Computed values

Calculations on Ca₃HgF₈ [Pm-3m] with DFT-PBEsol yield a heat of formation of -3.32 eV atom⁻¹.
With hybrid DFT (HSE06), we obtain for In₃AlP₂As₂ [Amm2] (uniaxial strain ε = +0.5% along [001]) a cell length a of 4.152 angstrom, a cell parameter along the b axis of 8.333 angstrom, a c-axis length of 11.86 angstrom, a D_calc of 4.723 g/cm^3, a mean nearest-neighbour distance of 2.499 angstrom and a shortest P–neighbor distance in the first coordination shell of 2.456 angstrom.
With hybrid DFT (HSE06), we obtain for MgZnNa₂F₆ [Fm-3m] a lowest optical-branch frequency at the BZ center (negative for an imaginary mode) of -131.5 cm⁻¹.
With DFT (LDA), we obtain for YAg [Pm-3m] a density of states within about 0.4 eV of the Fermi energy of 0.799 states/eV per atom.
Calculations on LiAgPb₂Cl₆ [R3] with TASK (remark: doubtful) yield a hole effective mass (harmonic mean over directions) of 6.405 m₀.
With PET-OMAD-S (machine-learned potential), we obtain for ScGaN2 [P2/m] (-2.4% biaxial strain in the (100) plane) an average volume per atom of 10.0 Å³ per atom.
Calculations on LiRh₂Ge [Fm-3m] with DFT (r2SCAN) yield an average volume per atom of 12.6 Å³ per atom.
With PBEsol+D3, we obtain for Ba₃GeS₅ [P-43m] an average volume per atom of 31.0 Å³ per atom. Measurements on Ba3GeS5 (Pnma) find a volume of 27.49 Å³/atom (296 K, diffraction).
With DFT-PBEsol, we obtain for TiIrRuCu [Pmmm] a heat of formation of -0.36 eV atom⁻¹.
Calculations on Nb₃Mo₅ [C2] with DFT-PBEsol yield an average volume per atom of 16.1 Å³ per atom.
Calculations on PdTl₂Br₆ [Fm-3m] with BLYP yield an average volume per atom of 34.9 Å³ per atom.
Calculations on PbSe₂ [I4/mcm] with DFT (LDA) (remark: without LO-TO splitting) yield a maximum zone-center phonon frequency (no LO-TO splitting) of 251 cm⁻¹.
With LDA+SOC, we obtain for MgAgCu₂ [I-4m2] (remark: doubtful: it includes the strain energy of another functional's geometry) a heat of formation of -0.04 eV atom⁻¹.
Calculations on SrRhO₆I [P312] with PBEsol+U yield a lowest optical-branch frequency at the BZ center (negative for an imaginary mode) of 127.4 cm⁻¹.
Calculations on ordered Mo₀.₅W₀.₅S₃ [P4/n] with DFT-PBEsol (remark: doubtful: it relaxed to a cell whose proportions differ from the given one's by over 8%) yield a bulk elastic modulus of 30 GPa.
With LDA (VWN), we obtain for Co3MgC [Pm-3m] (on the lattice of Co3ZnC) a magnetic moment per atom of 0.17 μB per atom.
With HISS+SOC, we obtain for Ca₄La₃YZn₄ [Cm] an average volume per atom of 31.2 Å³ per atom.
Calculations on Mo₂W₇ [P-3m1] (lattice fixed to that of Ti₂W₇) with DFT (r2SCAN) yield an intrinsic resistivity at 300 K of 6.0 uOhm cm.
With HSEsol, we obtain for Tl₂Ga₂AlSb₅ [R3m] a density of states within about 0.2 eV of the Fermi energy of 0.022 states/eV per atom.
With DFT-PBEsol, we obtain for CaMg₂Ag₂ [I4/mmm] (biaxially strained by +2% in the (100) plane) (remark: doubtful: the k-mesh, or the interpolation on it, may be too coarse) an E_strain of 2.890 meV atom⁻¹ and a mean in-plane normal stress in the tension-positive convention of 0.753 GPa.
Calculations on Sr₂OI₂ [Ibam] (biaxially strained by +1% in the (100) plane) with DFT (r2SCAN) yield a cell length a of 7.429 angstrom, a cell parameter along the b axis of 13.22 angstrom, a c-axis length of 6.575 angstrom, a D_calc of 4.578 g/cm^3, a mean nearest-neighbour distance of 2.806 angstrom and a shortest O–neighbor distance in the first coordination shell of 2.385 angstrom. As measured, Sr2OI2 (Ibam) has a = 7.452, b = 12.983, c = 6.492 Å (re-indexing of a published X-ray powder pattern, on the paper's own axes).
Calculations on ScInAl₂N₄ [Cm] with DFT (r2SCAN) (remark: doubtful) yield a hole effective mass (harmonic mean over directions) of 0.661 m₀.
With hybrid DFT (HSE06), we obtain for LaTi₂Ir₃ [P4/mmm] a heat of formation of -0.95 eV atom⁻¹.
Calculations on Ni₄N [Pm-3m] (biaxially strained by +2.4% in the (001) plane) with DFT-PBEsol yield a lowest optical-branch frequency at the BZ center (negative for an imaginary mode) of 98.54 cm⁻¹.
Calculations on RuAl₂ [I4/mmm] with PET-OMAD-S (machine-learned potential) yield a shear modulus (VRH average) of 108.9 GPa, a Young's modulus (Voigt–Reuss–Hill average) of 268.0 GPa, an elastic stiffness c11 of 281.1 GPa, an elastic stiffness c12 of 114.9 GPa, an elastic stiffness c13 of 112.4 GPa and an elastic stiffness c33 of 254.9 GPa.
Calculations on HfNbMo₂N₄ [P3m1] with hybrid DFT (HSE06) (remark: doubtful: the average over energy may be far from the value at the Fermi level itself, and can even change the other way) yield a density of states within about 0.2 eV of the Fermi energy of 0.432 states/eV per atom.
With DFT (r2SCAN), we obtain for TaWMo₂ [Cmmm] an average volume per atom of 16.2 Å³ per atom.
Calculations on Be₂Mg₂Se₃Te [R3m] (uniaxial strain ε = +2% along [1-100]) with DFT-PBEsol yield an E_strain of 1.754 meV atom⁻¹ and a tension-positive uniaxial stress of 1.226 GPa.
Calculations on AlBPSb [P3m1] (biaxially strained by +2% in the (0001) plane) with PBEsol+SOC yield an E_strain of 10.08 meV atom⁻¹ and a mean in-plane normal stress in the tension-positive convention of 4.058 GPa.
Calculations on CaZrSb₂ [R3m] with MS0 yield a density of states within about 0.2 eV of the Fermi energy of 0.284 states/eV per atom and a mean Fermi velocity ⟨vF⟩ of 5.661 10⁵ m/s.
Calculations on KMnF2Cl2 [P4/mmm] with DFT-PBEsol yield a bulk elastic modulus of 50 GPa.
With r2SCAN+D3(BJ), we obtain for Sc₂SSeTe [P2₁/m] a hole effective mass (harmonic mean over directions) of 0.386 m₀.